DFT results

Li2TiO3 (lithium metatitanate) in Immm, No. 71 by rigid-ion Morse (force field) => volume 8.8 Å³/atom; vs experimental value: Li2TiO3 (C2/c): volume = 8.86 Å³/atom (diffraction)
ScPb2NbO6 in Amm2, No. 38 by SevenNet-l3i5 (machine-learned potential) => volume 14.4 Å³/atom